1. K₂MgH₃F [Immm], pressure: 1.5 GPa: PBEsol mean atomic volume 14.6 Å3/atom
2. YInAl₂N₄ [I-4], under biaxial strain of +3% in the (001) plane: LDA mean atomic volume 12.9 Å3/atom
3. KRbLaYTe4 [P2/m]: r2SCAN+SOC mean atomic volume 38.7 Å3/atom
4. cubic BaPbO3 [Pm-3m]: SG4 mean atomic volume 15.7 Å3/atom; vs experiment: BaPbO3 (C2/m): volume = 15.47 Å³/atom (diffraction)